At the MACE-MPA-0 (machine-learned potential) level, SrCaO2 (P-3m1) (P-3m1 order with 25% unlike pairs) shows a cell volume per atom of 15.9 Å³/atom.
At the PBEsol level, CoCu4Sr (P-6m2) shows a cell volume per atom of 15.0 Å³/atom.
According to PBEsol, CrPd$_{4}$Au$_{3}$ (I4/mmm, tetragonal) (spins alternating (001) planes) has a cell volume per atom of 15.3 Å³/atom.
At the SevenNet-l3i5 (machine-learned potential) level, VNbTaO$_{6}$ (P4$_{2}$nm, tetragonal) (remark: not the ground state) shows a cell volume per atom of 12.1 Å³/atom.
At the optPBE-vdW level, ZrPt$_{2}$Si$_{3}$ (I4/mmm, tetragonal) shows a cell volume per atom of 16.9 Å³/atom.
Experiment gives unstrained TiNi2Ga (Fm-3m) a volume of 12.71 Å³/atom (diffraction). According to MS1, TiNi$_{2}$Ga (P4/mmm, tetragonal) (-0.8% biaxial strain in the (001) plane) has a cell volume per atom of 12.6 Å³/atom.
At the PET-OMAD-S+D3(BJ) (machine-learned potential) level, CsRbK$_{2}$Sr$_{4}$Bi$_{4}$ (I4mm, tetragonal) (-0.8% biaxial strain in the (001) plane) shows a cell volume per atom of 42.4 Å³/atom.
According to r2SCAN+SOC, Lu$_{3}$Ru$_{2}$Zn$_{4}$ (C2/m, monoclinic) has a cell volume per atom of 17.9 Å³/atom.